How well do first-principles methods describe CsB3O5 (P212121)?

Band gap
- measured: 7.42 eV (optical gap, absorption edge)
- calculated, BEEF-vdW: 5.32 eV
- calculated, r²SCAN+rVV10: 6.10 eV
- calculated, G0W0@r²SCAN, plus r²SCAN's shift by spin-orbit coupling, on the r²SCAN structure: 8.85 eV
- calculated, PBEsol: 5.48 eV
- calculated, r2SCAN: 6.13 eV
- calculated, HSE06: 7.21 eV
- calculated, HSE06 with spin-orbit coupling, on the r²SCAN structure: 7.21 eV
- calculated, optB88-vdW: 5.53 eV
- calculated, PBE: 5.27 eV
- calculated, PBE0: 7.79 eV
- calculated, PBE0, on the r²SCAN structure: 7.98 eV
- calculated, BLYP: 5.07 eV
- calculated, B3LYP, on the r²SCAN structure: 7.50 eV
- calculated, DD-r²SCANH with spin-orbit coupling, on the r²SCAN structure: 9.67 eV

Density
- measured: 3.357 g/cm³ (single crystal)
- calculated, r²SCAN+rVV10: 3.47 g/cm³
- calculated, r2SCAN: 3.31 g/cm³

Volume
- measured: 13.49 Å³/atom (diffraction)
- calculated, PBE: 14.47 Å³/atom
- calculated, r2SCAN: 13.67 Å³/atom
- calculated, PBE0: 14.02 Å³/atom
- calculated, HSE06: 14.04 Å³/atom
- calculated, BLYP: 15.11 Å³/atom
- calculated, vdW-DF-cx: 13.45 Å³/atom
- calculated, r²SCAN+D3: 13.27 Å³/atom
- calculated, rVV10: 13.54 Å³/atom
- calculated, revPBE: 15.44 Å³/atom
- calculated, AM05: 14.19 Å³/atom
- calculated, r²SCAN+rVV10: 13.03 Å³/atom
- calculated, HSE06+D3: 13.32 Å³/atom
- calculated, LDA: 12.74 Å³/atom
- calculated, PBEsol: 13.62 Å³/atom